Calculated properties

Crystal, Symmetry, Case, Functional, Remark, Result, measured
Cs2SnICl5, I4mm, +1.5% biaxial strain in the (100) plane, PET-MAD-S 1.6 (machine-learned potential), -, "energy relative to the unstrained cell 0.995 meV/atom; mean in-plane stress, positive in tension 0.306 GPa", -
Zn2SeTe, P3m1, +2% biaxial strain in the (0001) plane, PBEsol+D3, without LO-TO splitting, highest zone-center phonon 228 cm⁻¹, -
InHgAsS3, Cc, on the lattice of AgHgAsS3, PBE0@PBE, "doubtful: the step to a band edge, which was taken from another method's bands, may not hold here", computed band gap 1.06 eV, -
vanadium niobium sulfide VNbS4, #65, "biaxially strained by +3% in the (001) plane, cell otherwise fixed", PBE, -, mean distance to the nearest neighbour 2.398 Å; shortest distance from Nb to its first shell of neighbours 2.432 Å; longest distance from Nb to its first shell of neighbours 2.592 Å, -
Ti2CN, #123, "+1.6% strain along [100], no Poisson relaxation", PET-MAD-S 1.6 (machine-learned potential), without LO-TO splitting, highest zone-center phonon 573 cm⁻¹, -
ZrSiO4, #65, constrained to the GeSiO4 lattice, PBE, without LO-TO splitting, highest zone-center phonon 1039 cm⁻¹, "unstrained ZrSiO4 (zircon, tetragonal, I41/amd): highest zone-centre phonon = 1008 cm⁻¹ (Raman spectroscopy)"
KZn2BO3Cl2, #155, -1.6% isotropic strain within the (0001) plane, PBEsol, -, computed smallest direct gap 4.179 eV, -
magnesium zinc oxide Mg2ZnO3, #164, -1% isotropic strain within the (0001) plane, LDA, without LO-TO splitting, highest zone-center phonon 646 cm⁻¹, -
SrCdPCl, #25, constrained to the CaCdPCl lattice, PBE, -, computed band gap 0.00 eV, -
WMoS3O, Imm2, -, r²SCAN, -, density 6.500 g/cm³; mean distance to the nearest neighbour 2.180 Å; lattice constant a 6.351 Å; lattice constant b 8.245 Å; lattice constant c 7.648 Å, -
titanium selenide TiSe2, -, two-dimensional (2D) nanosheet, r²SCAN, -, lattice constant a 3.557 Å; mean distance to the nearest neighbour 2.555 Å; height between the outermost atoms 3.039 Å, -
HfSi2GeO8, #2, -, MACE-MPA-0 (machine-learned potential), -, shear modulus (Hill average) 144.0 GPa; Young's modulus (Hill average) 360.0 GPa; Poisson's ratio (Hill average) 0.250; longitudinal speed of sound in a polycrystal 8.230 km/s; transverse speed of sound in a polycrystal 4.751 km/s; elastic Debye temperature 743.0 K, -
Zn2SnSiO6, P21/c, -, r²SCAN, -, computed smallest direct gap 2.948 eV, -
intermetallic Re2FeCu, #25, -, MACE-MPA-0 (machine-learned potential), -, bulk modulus 264 GPa, -
intermetallic Ir4Cd, #166, -1.5% isotropic strain within the (0001) plane, vdW-DF, -, "density of states within about 0.2 eV of the Fermi level 0.975 states/eV per atom; energy relative to the unstrained cell 11.12 meV/atom; mean in-plane stress, positive in tension -8.055 GPa", -
hafnium zirconium nitride HfZr3N4, #221, -, PBEsol, -, lattice constant a 4.538 Å; density 9.028 g/cm³; mean distance to the nearest neighbour 2.269 Å, -
BaSrZrSnO6, #216, "biaxially strained by +1.6% in the (001) plane, cell otherwise fixed", rigid-ion Morse (force field), -, "energy relative to the unstrained cell 8.632 meV/atom; mean in-plane stress, positive in tension 5.831 GPa", -
rocksalt VO, -, constrained to the VN lattice, PBEsol, -, density of states at the Fermi level 1.071 states/eV per atom; mean Fermi velocity 4.808 10⁵ m/s; elastic constant C11 634.2 GPa; elastic constant C12 171.4 GPa; elastic constant C44 -82.07 GPa; largest spin moment on one atom 0.000 μB, -
half-Heusler YNiBi, F-43m, "+3% biaxial strain in the (001) plane, other dimensions held", PBE, -, "energy relative to the unstrained cell 22.97 meV/atom; mean in-plane stress, positive in tension 5.106 GPa", -
TaNbCN, #8, -, optB88-vdW, -, volume 11.3 Å³ per atom, -
magnesium zirconium oxide MgZrO3, #38, -, GW (G₀W₀@PBE), -, computed band gap 3.33 eV, -
iron nickel silicide FeNi3Si8, #65, -, PET-OMat-S (machine-learned potential), -, shear modulus (Hill average) 41.51 GPa; Young's modulus (Hill average) 113.8 GPa, -
B2 RuAl, -, -, r²SCAN, -, formation energy -0.73 eV per atom, "formation enthalpy = -124.1 kJ/mol, or -0.6431 eV/atom (powder, direct synthesis calorimetry)"
Fe4N, R-3m, -, LDA, doubtful: it includes the strain energy of another functional's geometry, energy relative to the P-43m structure -184.0 meV/atom, -
Li2TaPO6, #148, -, r²SCAN, -, volume 8.9 Å³ per atom, -
delafossite PdCoO2, R-3m, -0.5% uniaxial strain along [11-20], PBEsol, -, computed band gap 0.00 eV, "unstrained PdCoO2 (R-3m): band gap = 0 eV (a metal, no gap)"
Sc2InN3, I4/mmm, -, PBE, doubtful: it includes the strain energy of another functional's geometry, formation energy -1.11 eV per atom, -
tin indium nitride Sn2InN, #194, -, MACE-MPA-0 (machine-learned potential), -, bulk modulus 46 GPa, -
silver gold oxide AgAu7O4, #10, -, PBE, doubtful: it includes the strain energy of another functional's geometry, formation energy 0.14 eV per atom, -
Rh2O3(II)-type In2O3, -, "-3.6% strain along [001], no Poisson relaxation", PBEsol, -, "hole mass (harmonic mean over directions) 2.097 m_e; energy relative to the unstrained cell 15.17 meV/atom; uniaxial stress, positive in tension -10.68 GPa", -
cobalt hafnium zirconium silicide Co6HfZr2Si6, #12, +1% isotropic strain within the (100) plane, SevenNet-l3i5 (machine-learned potential), -, volume 13.6 Å³ per atom, -
EuPdPb, Pnma, -, PBE+U, -, volume 26.1 Å³ per atom, -